Computed values

Calculations on SrPb2Te3 in C2/m with DFT-r2SCAN yield a cell volume per atom of 36 A^3/atom.
Calculations on Ti2Co3Ga in #164 with MACE-MPA-0 (machine-learned potential) yield a cell volume per atom of 13 A^3/atom.
With DFT-PBEsol, we obtain for ZrPt7Ge2 in #139 a cell volume per atom of 16 A^3/atom.
With DFT-r2SCAN, we obtain for Sc2Ni6Si in #164 a cell volume per atom of 13 A^3/atom.
With r2SCAN+rVV10, we obtain for potassium hexafluoronickelate(IV) in #225 a cell volume per atom of 14 A^3/atom.
With DFT-PBEsol, we obtain for TlCdCrCl6 in P312 a cell volume per atom of 28 A^3/atom.
With SCAN0, we obtain for Rh4As4Te3Se in R3 a cell volume per atom of 19 A^3/atom.
With SevenNet-0 (machine-learned potential), we obtain for MgLaPd2Al in #129 a cell volume per atom of 21 A^3/atom.
With DFT-r2SCAN, we obtain for Sr3CaZn2 in #99 a cell volume per atom of 36 A^3/atom.
Calculations on ZrTi5C6 in C2/m with DFT-r2SCAN yield a cell volume per atom of 11 A^3/atom.
Calculations on Ru5Co4Ni in P4/m with MACE-MPA-0 (machine-learned potential) yield a cell volume per atom of 12 A^3/atom.
Calculations on HfTa2WC4 in Cm with vdW-DF-cx yield a cell volume per atom of 11 A^3/atom.
Calculations on Cs4RbCuSb2 in #166 with optB88-vdW yield a cell volume per atom of 42 A^3/atom.
Calculations on Sr2Cu2ZnO2Se2 in #139 with DFT-HSE06 yield a cell volume per atom of 17 A^3/atom.
With DFT-HSE06, we obtain for Sr2SbBr in #166 a cell volume per atom of 37 A^3/atom.
With r2SCAN+D3(BJ)-ATM, we obtain for BaSrZrTaO6 in #216 a cell volume per atom of 14 A^3/atom.
Calculations on LiRaAgAs2 in #22 with DFT-PBEsol yield a cell volume per atom of 23 A^3/atom.
With DFT-PBEsol, we obtain for Sc3Zn4Al2 in #12 a cell volume per atom of 17 A^3/atom.
Calculations on KRbSn2S3 in #166 with DFT-r2SCAN yield a cell volume per atom of 35 A^3/atom.
Calculations on Ti2CoAl in R3m with MACE-MPA-0 (machine-learned potential) (remark: doubtful: it relaxed to a cell whose proportions differ from the given one's by over 8%) yield a cell volume per atom of 15 A^3/atom.
As measured, CeSiO4 (I41/amd) has a volume of 12.49 Å³/atom (diffraction). Calculations on cerium(IV) silicate in #141 with DFT-HSE06 yield a cell volume per atom of 12 A^3/atom.
With SOGGA, we obtain for La2Lu2Te2SeS in #10 a cell volume per atom of 26 A^3/atom.
In the lab, La2Sb (I4/mmm) shows a volume of 32.32 Å³/atom (diffraction). With DFT-PBEsol, we obtain for La2Sb in P4/nmm a cell volume per atom of 32 A^3/atom.
Calculations on TaNb5 in F-43m with r2SCAN+SOC yield a cell volume per atom of 19 A^3/atom.
With DFT-r2SCAN, we obtain for Mo2As2P in #8 a cell volume per atom of 17 A^3/atom.
With rev-vdW-DF2, we obtain for SnSiS2Te2 in #4 a cell volume per atom of 31 A^3/atom.
Calculations on Mg2PbSiP4 in I-4 with PET-OMat-S+D3(BJ) (machine-learned potential) yield a cell volume per atom of 23 A^3/atom.
Calculations on CaHgGe in P4/nmm with DFT-r2SCAN yield a cell volume per atom of 24 A^3/atom.
Calculations on Hf2CrN3 in #139 with PET-OMat-S (machine-learned potential) yield a cell volume per atom of 11 A^3/atom.
Calculations on CsLiTeBr4Cl2 in #5 with DFT-r2SCAN yield a cell volume per atom of 37 A^3/atom.
With DFT-r2SCAN, we obtain for NiIn3 in #136 a cell volume per atom of 21 A^3/atom.
With PET-OMat-S (machine-learned potential), we obtain for Pd4Ni5 in #139 a cell volume per atom of 13 A^3/atom.